Computed values

Compound; Space group; Method; Result; measured
BaH2I; Amm2; r2SCAN+rVV10 shifted to the HSE06 gap; "refractive index n along [100] at λ = 589 nm 1.99; refractive index at 589 nm for light polarized along b 2.00; refractive index for 589 nm light polarised parallel to the c-axis 1.93"; -
Cs₂PBr₅; I4mm; r2SCAN+rVV10 shifted to the HSE06 gap; "index of refraction at 589 nm for light polarized perpendicular to the c-axis 2.19; refractive index for 589 nm light polarised parallel to the c-axis 1.86"; -
Y₂PbAt₂; R-3m; r2SCAN+rVV10 shifted to the HSE06 gap; "index of refraction at 589 nm for light polarized perpendicular to the c-axis 1.91; refractive index for 589 nm light polarised parallel to the c-axis 3.60"; -
SrGaAtO₆; P-31c; r2SCAN shifted to the HSE06 gap; "index of refraction at 589 nm for light polarized perpendicular to the c-axis 2.04; refractive index for 589 nm light polarised parallel to the c-axis 1.93"; -
Sr4SbPO; I4mm; r2SCAN+rVV10 shifted to the HSE06 gap; "index of refraction at 589 nm for light polarized perpendicular to the c-axis 3.06; refractive index for 589 nm light polarised parallel to the c-axis 2.90"; -
Ce₆MnSi₂S₁₄; P3; r2SCAN shifted to the HSE06 gap; "index of refraction at 589 nm for light polarized perpendicular to the c-axis 2.54; refractive index for 589 nm light polarised parallel to the c-axis 2.56"; -
PbReO4Cl; C2/m; r2SCAN+rVV10 shifted to the HSE06 gap; "refractive index at 589 nm for light polarized along b 1.95; n(589 nm) nearly ⊥ ab 2.07; principal refractive index at 589 nm (7° from a) 2.08"; -
Re2O4Cl5; P1; r2SCAN+rVV10 shifted to the HSE06 gap; "index of refraction at 55° to the b-axis for a wavelength of 589 nm 2.00; n at 589 nm along the indicatrix axis 26° from the crystallographic c axis 2.14; index of refraction at 41° to the b-axis for a wavelength of 589 nm 2.17"; -
Ga₄SnTe₇; Pc; r2SCAN+rVV10 shifted to the HSE06 gap; "refractive index n along [100] at λ = 589 nm 3.48; refractive index at 589 nm for light polarized along b 3.56; n(589 nm, E ⊥ ab) 3.80"; -
C9H6CoN8O2; C2; r2SCAN+rVV10 shifted to the HSE06 gap; "refractive index at 589 nm nearly normal to the bc plane 1.70; refractive index at 589 nm for light polarized along b 1.86; n at 589 nm along the indicatrix axis 5° from the crystallographic c axis 2.11"; -
TlYO₃; R-3; r2SCAN shifted to the HSE06 gap; "index of refraction at 589 nm for light polarized perpendicular to the c-axis 2.25; refractive index for 589 nm light polarised parallel to the c-axis 2.16"; -
Al₂O₃; Pnnm; r2SCAN shifted to the HSE06 gap; "refractive index n along [100] at λ = 589 nm 1.53; refractive index at 589 nm for light polarized along b 1.54; refractive index for 589 nm light polarised parallel to the c-axis 1.56"; "Al2O3 (R-3c): refractive index 1.7555 (at 1014 nm, in the basal plane, 293 K); Al2O3 (phase not stated): refractive index 1.76 (along c, within 550-650 nm)"
FrNO₂; P3₁21; r2SCAN shifted to the HSE06 gap; "index of refraction at 589 nm for light polarized perpendicular to the c-axis 1.61; refractive index for 589 nm light polarised parallel to the c-axis 1.73"; -
C₃H₇NO; P-1; r2SCAN+rVV10 shifted to the HSE06 gap; "index of refraction at 8° to the b-axis for a wavelength of 589 nm 1.49; n at 589 nm along the indicatrix axis 17° from the crystallographic c axis 1.62; principal refractive index at 589 nm (24° from a) 1.72"; -
SrPbSiS₄; P2₁/m; r2SCAN shifted to the HSE06 gap+SOC; "principal refractive index at 589 nm (4° from a) 2.58; refractive index at 589 nm for light polarized along b 2.71; n(589 nm) nearly ⊥ ab 2.72"; -
MnSc₂TiO₆; P2₁/c; r2SCAN+U shifted to the HSE06 gap; "n(589 nm) nearly ⊥ ab 2.22; principal refractive index at 589 nm (8° from a) 2.35; refractive index at 589 nm for light polarized along b 2.38"; -
Ac2MnO2Se2; P-4m2; r2SCAN shifted to the HSE06 gap; "index of refraction at 589 nm for light polarized perpendicular to the c-axis 2.44; refractive index for 589 nm light polarised parallel to the c-axis 2.33"; -
Fe₄GeO₈; C2/m; r2SCAN+U shifted to the HSE06 gap; "n at 589 nm along the indicatrix axis 53° from the crystallographic c axis 2.16; principal refractive index at 589 nm (20° from a) 2.18; index of refraction at 12° to the b-axis for a wavelength of 589 nm 2.27"; -
BaHoAuTe₃; Cmcm; r2SCAN+rVV10 shifted to the HSE06 gap; "refractive index n along [100] at λ = 589 nm 3.42; refractive index at 589 nm for light polarized along b 3.42; refractive index for 589 nm light polarised parallel to the c-axis 3.54"; -
Ca₂SnS₃; Immm; r2SCAN shifted to the HSE06 gap; "refractive index n along [100] at λ = 589 nm 2.82; refractive index at 589 nm for light polarized along b 5.90; refractive index for 589 nm light polarised parallel to the c-axis 2.83"; -
C₂₄H₂₈B₂N₁₆O₂Sr; P-1; r2SCAN+rVV10 shifted to the HSE06 gap; "principal refractive index at 589 nm (25° from a) 1.67; principal refractive index at 589 nm (65° from a) 1.68; n at 589 nm along the indicatrix axis 35° from the crystallographic c axis 1.72"; -
Cs₅AsSe₄F₂; Amm2; r2SCAN+rVV10 shifted to the HSE06 gap; "refractive index n along [100] at λ = 589 nm 1.95; refractive index at 589 nm for light polarized along b 1.92; refractive index for 589 nm light polarised parallel to the c-axis 1.94"; -
Li₃Pm₂ErSe₆; C2/m; r2SCAN shifted to the HSE06 gap; "n(589 nm, E ⊥ ab) 2.57; refractive index n along [100] at λ = 589 nm 2.72; refractive index at 589 nm for light polarized along b 2.72"; -
KMgSb; P4/nmm; r2SCAN+rVV10 shifted to the HSE06 gap; "index of refraction at 589 nm for light polarized perpendicular to the c-axis 3.25; refractive index for 589 nm light polarised parallel to the c-axis 3.03"; -
NiCl₂·4H₂O; P2₁/c; r2SCAN+U+rVV10 shifted to the HSE06 gap; "principal refractive index at 589 nm (17° from a) 1.63; refractive index at 589 nm for light polarized along b 1.65; n at 589 nm along the indicatrix axis 37° from the crystallographic c axis 1.69"; -
strontium vanadate fluorapatite (Sr₅V₃O₁₂F); -; r2SCAN shifted to the HSE06 gap; "index of refraction at 589 nm for light polarized perpendicular to the c-axis 1.89; refractive index for 589 nm light polarised parallel to the c-axis 1.88"; refractive index 1.8416 (at 589 nm, least principal value)
BiV₃O₉; C222₁; r2SCAN shifted to the HSE06 gap; "refractive index n along [100] at λ = 589 nm 2.24; refractive index at 589 nm for light polarized along b 2.24; refractive index for 589 nm light polarised parallel to the c-axis 2.15"; -
MgZn₂IrO₆; R3; r2SCAN shifted to the HSE06 gap; "index of refraction at 589 nm for light polarized perpendicular to the c-axis 4.12; refractive index for 589 nm light polarised parallel to the c-axis 3.88"; -
Ca₂CeThP₄; P2/m; r2SCAN+rVV10 shifted to the HSE06 gap; "n at 589 nm along the indicatrix axis 8° from the crystallographic c axis 3.08; refractive index at 589 nm for light polarized along b 3.19; refractive index at 589 nm nearly normal to the bc plane 3.13"; -
GdCoH₃; Cmcm; r2SCAN shifted to the HSE06 gap; "refractive index n along [100] at λ = 589 nm 5.02; refractive index at 589 nm for light polarized along b 3.49; refractive index for 589 nm light polarised parallel to the c-axis 2.94"; -
CrTeI; P3m1; r2SCAN+rVV10 shifted to the HSE06 gap; "index of refraction at 589 nm for light polarized perpendicular to the c-axis 3.84; refractive index for 589 nm light polarised parallel to the c-axis 3.01"; -
C₃H₄Cl₂CuN₂S; P2₁/c; r2SCAN+rVV10 shifted to the HSE06 gap; "refractive index n along [100] at λ = 589 nm 1.77; n(589 nm, E ⊥ ab) 1.96; refractive index at 589 nm for light polarized along b 1.96"; -